Calculated properties

formula; symmetry; system; functional; remark; calculated energy band gap [eV]; expt.
6H-SiC; P6_3mc; input structure: variant 2 in space group P63mc; LDA; -; 1.97; band gap = 2.9 eV (6H, 298 K)
cubic BaZrO3; Pm-3m; on the lattice of SrZrO3; HSE06@PBE; -; 5.13; unstrained BaZrO3 (cubic perovskite, Pm-3m): band gap = 5.3 eV
SnGe2Si; Cm; Cm ordering, 62% unlike pairs; LDA; doubtful: so small a gap may close between the k-points; 0.07; -
W2S3Se; Pmn2_1; -; HSE06; -; 1.44; -
SnGe2Si2; Cm; -; TPSS; -; 0.26; -
CdZnSSe; P3m1; ε_biax = +2.4% in the (0001) plane; HSE06@PBE; -; 1.97; Cd0.5Zn0.5S0.5Se0.5 (wurtzite, P63mc): band gap = 2.43 eV (film, 300 K, optical transmission)
La2TiFeS6; Fm-3m; -; PBEsol; -; 0.00; -
ScAlN2; P-3m1; ε_biax = +0.75% in the (0001) plane; GLLB-SC; -; 1.53; -
MoWCr2N2; P4mm; -; PBEsol; -; 0.00; -
Ge7Si5; Cm; ε_biax = -3.6% in the (001) plane; GFN1-xTB (tight binding); -; 0.00; -
Zn6S3SeTe2; P3m1; ε_biax = +0.8% in the (0001) plane; HSE06@PBE; -; 1.27; -
NbSi3C3Sn; P3m1; -; rev-vdW-DF2; -; 0.00; -
GaAl5Sb6; P3m1; -; HSE06@PBE; -; 1.27; -
MgGaAlSe4; I-4; at 1 gigapascals; HSE06; -; 3.41; -
Al4Te2SeS; P3m1; at 8 gigapascals; GW (G0W0@PBEsol); -; 0.96; -
GeSiS2Se2; C2; +0.5% uniaxial strain along [001]; LDA; -; 1.47; -